Calculations on triclinic Mg2Cu4Si2S2SbTe5 (space group P1, no. 1) (intermediate pair configuration) with rev-vdW-DF2 (remark: doubtful: it includes the strain energy of another functional's geometry) yield an interaction energy of the pair (negative for attraction) of -0.099 eV.
With MACE-MPA-0 (machine-learned potential), we obtain for carbon replacing aluminum in tetragonal copper(II) aluminate (CuAl2O4) (space group I41/amd, no. 141) (1 of 8 replaced) a substitution energy of 6.56 eV.
With PBEsol, we obtain for the (101) surface of V2Co2Zn (space group P4/mbm) (9.9 Å film) a density of states within about 0.2 eV of the Fermi level of 1.071 states/eV per atom.
Calculations on SrRh2 (space group P63/mmc) with HSE06 (remark: doubtful: it includes the strain energy of another functional's geometry) yield a formation energy of -0.28 eV per atom.
Calculations on a neutral vacancy on the sulfur sublattice (site 2 of 3) in monoclinic NbW3S3Se5 (space group Pm, no. 6) (24-atom supercell, elemental reference states) with PET-MAD-S 1.6 (machine-learned potential) (remark: doubtful: it includes the strain energy of another functional's geometry) yield a formation energy of 3.80 eV.
With B1WC, we obtain for a neutral native lead interstitial in trigonal PbCo2F6 (lead cobalt fluoride) (space group P-31m, no. 162) (27-atom host supercell) (remark: doubtful: the result may owe much to the strain of another method's geometry) a theoretical widest gap near the Fermi level of 1.833 eV and a theoretical gap between filled and empty levels of 0.991 eV.
Calculations on calcium replacing cobalt in Heusler MnCo2Si (1 of 16 replaced) with PBEsol yield a density of states within about 0.4 eV of the Fermi level of 0.395 states/eV per atom, a spin polarisation near the Fermi level of 50.24 %, a net spin moment of the cell of 39 μB and a largest spin moment on one atom of 3.021 μB.
Calculations on a (001)-oriented surface of tetragonal intermetallic FePt2 (space group I4/mmm, no. 139) (5.7 Å thick) with HSE06 (remark: doubtful: it includes the strain energy of another functional's geometry) yield a surface energy of 1.42 J/m².
Calculations on a (110)-oriented surface of tetragonal CuAsO4 (space group I41md, no. 109) (4.5 Å thick) with SevenNet-l3i5+D3(BJ) (machine-learned potential) yield a surface energy of 0.68 J/m².
Calculations on Sb substituting for Pb (site 1 of 4) in Pb4Sn2Se5Te (space group P3m1) (1 in 12) with HSE06 yield a theoretical widest gap near the Fermi level of 0.525 eV and a theoretical gap between filled and empty levels of 0.000 eV.
Calculations on monoclinic ordered ZnS0.75Se0.25 (space group Cm, no. 8) with SevenNet-0 (machine-learned potential) yield a volume of 21.1 Å³ per atom.
With HSE06, we obtain for cubic Zr2Ir6B (zirconium iridium boride) (space group Fm-3m, no. 225) a density of states within about 0.4 eV of the Fermi level of 0.285 states/eV per atom.
Calculations on monoclinic TiHfTaSe6 (titanium hafnium tantalum selenide) (space group Cm, no. 8) with r2SCAN+D3(BJ) yield a lattice constant a of 18.68 Å, a lattice constant b of 3.590 Å, a lattice constant c of 6.169 Å, a density of 7.071 g/cm³, a mean distance to the nearest neighbour of 2.579 Å and a β of the conventional cell of 90.05 °.
Calculations on a neutral vacancy on the titanium sublattice in tetragonal CaTiIr2Ge (calcium titanium iridium germanide) (space group I-4m2, no. 119) (25-atom supercell, elemental reference states) with LDA (remark: doubtful: it includes the strain energy of another functional's geometry) yield a formation energy of 3.01 eV.
Calculations on the (100) surface of ZrRhCuSi2 (space group I-4m2) (7.5 Å film) with SG4 yield a density of states within about 0.2 eV of the Fermi level of 0.728 states/eV per atom.
Calculations on orthorhombic intermetallic Au5Ag4In2 (space group Pbam, no. 55) with SevenNet-l3i5 (machine-learned potential) yield a formation energy of -0.10 eV per atom.
Calculations on a (110)-oriented surface of cubic intermetallic PtCuAl (space group F-43m, no. 216) (4.1 Å thick) with HSE06 yield a density of states within about 0.2 eV of the Fermi level of 0.319 states/eV per atom.
Calculations on monoclinic InSbS (space group C2/m, no. 12) with r2SCAN+D4 yield a hole mass (harmonic mean over directions) of 0.593 m_e.
With M05-2X, we obtain for triclinic Sc4Si3GeO14 (space group P1, no. 1) a theoretical band gap of 10.13 eV.
Calculations on a 2D sheet of monoclinic InSbSe (space group Cm, no. 8) (thickness 1 layer) with r2SCAN+D3(BJ) (remark: doubtful) yield an electron affinity of 3.69 eV.
With r2SCAN+SOC, we obtain for antimony replacing selenium in monoclinic TiSn3S6Se2 (space group C2, no. 5) (1 of 4 replaced) (remark: doubtful: it includes the strain energy of another functional's geometry) a substitution energy of 1.65 eV.
Calculations on a 2D sheet of rhombohedral ZnPS3 (space group R-3, no. 148) (2-layer-thick film) with HSE06+D3 yield a theoretical band gap of 3.37 eV. In experiments on bulk ZnPS3 (C2/m), the band gap is 3.3 eV (optical absorption).
With MACE-MPA-0 (machine-learned potential), we obtain for FeIr2Rh (space group Pmm2) (remark: not the ground state; without LO-TO splitting) a highest zone-center phonon of 197 cm⁻¹.
Calculations on CoCuO3 (space group R-3) with r²SCAN yield a lattice constant a of 4.832 Å and a lattice constant c of 13.28 Å.